DFT results

| Compound | Space group | System | experiment | Method | Remark | Result |
|---|---|---|---|---|---|---|
| MgBeZn₂Se₄ | P3m1 | - | - | PBEsol | - | volume 22 Å³ per atom |
| NaAgF₆ | R3̄ | - | - | PBEsol | doubtful | hole mass (harmonic mean over directions) 4.003 m_e |
| KRhSSe | R3m | - | - | N12 | - | volume 21 Å³ per atom |
| LaRhSiN | P4/nmm | - | - | optB88-vdW | - | volume 17 Å³ per atom |
| Hf2AlC MAX phase | P63/mmc | on the lattice of Hf2GaC | - | r2SCAN | - | mean distance to the nearest neighbour 2.429 Å; mean distance from the Al site to its 12 nearest neighbours 3.110 Å |
| InAlTe₃ | P2₁/m | - | - | PBEsol | doubtful | mean electronic relative permittivity 9.014; long-wavelength refractive index (mean over directions) 3.002 |
| Mg₂C₃ | C2/m | uniaxial [001] strain of +3.6%, laterally clamped | - | PBEsol | without LO-TO splitting | highest zone-center phonon 1688 cm⁻¹ |
| Cs₃Au₃P₂ | R3̄m | uniaxial strain ∥ [112̄0]: +2.25% | - | DD-PBE0 | - | calculated band gap 1.9 eV |
| Tl2HSBr | P21/m | +2% uniaxial strain along [100] | - | r2SCAN | - | longest distance from Tl to its first shell of neighbours 3.714 Å |
| foordite SnNb₂O₆ | - | uniaxial strain ∥ [100]: -3.6% | unstrained SnNb2O6 (C2/c): band gap 2.3 eV | r²SCAN+D3(BJ) | - | calculated band gap 1.8 eV |
| Sr₅SSe₄ | I4/mmm | at 2 GPa | - | r2SCAN | - | change in volume -3.909 % |
| Cd₂Hg₃Se₅ | R3m | - | - | rev-vdW-DF2 | doubtful: it includes the strain energy of another functional's geometry | formation energy -0.3 eV per atom |
| Ta₆RuCo | Pm3̄ | - | - | PBEsol | - | phonon-limited resistivity at 300 K 31 μΩ cm |
| CaMgPH | R3̄m | +2% (112̄0) biaxial strain, out-of-plane dimension fixed | - | PBEsol | - | calculated band gap 1.1 eV |
| LiSrAs | P6₃/mmc | - | - | mBJ | - | hole mass (harmonic mean over directions) 0.333 m_e; median energy of the optical transitions 4.291 eV |
| MoCrB₂ | Amm2 | - | - | PET-OMat-S (machine-learned potential) | - | lowest optical phonon at the zone centre (negative if imaginary) 240.2 cm⁻¹ |
| Mo₂Ru₃Al | P4/mmm | - | - | r2SCAN | - | formation energy -0.2 eV per atom |
| Ta₂WReP₄ | P6̄m2 | - | - | AM05 | doubtful: it includes the strain energy of another functional's geometry | formation energy -0.7 eV per atom |
| Rh₂Fe₃ | I4/mmm | - | - | HSE06 | - | volume 13 Å³ per atom |
| HfScRh₂Cu₂Si₄ | C222 | - | - | r²SCAN+SOC | - | volume 15 Å³ per atom |
| AuMgCu₂ | P4/mmm | - | - | PBEsol | - | resistivity times mean free path, ρλ (mean over directions) 7.899 10⁻¹⁶ Ω m²; resistivity times mean free path, ρλ (in the basal plane) 8.149 10⁻¹⁶ Ω m²; resistivity times mean free path, ρλ (along c) 7.442 10⁻¹⁶ Ω m²; Poisson's ratio (Hill average) 0.338; longitudinal speed of sound in a polycrystal 4.230 km/s; transverse speed of sound in a polycrystal 2.094 km/s |
| Al₃P₂Sb | I4̄m2 | - | - | LDA | without LO-TO splitting | highest zone-center phonon 420 cm⁻¹ |
| chalcopyrite CdSnAs₂ | I4̄2d | biaxially strained by -1.5% in the (100) plane | - | r2SCAN | - | volume 28 Å³ per atom |
| Co2Fe | C2/c | +2.4% uniaxial strain along [010], other dimensions held | - | r2SCAN | - | calculated band gap 0.0 eV |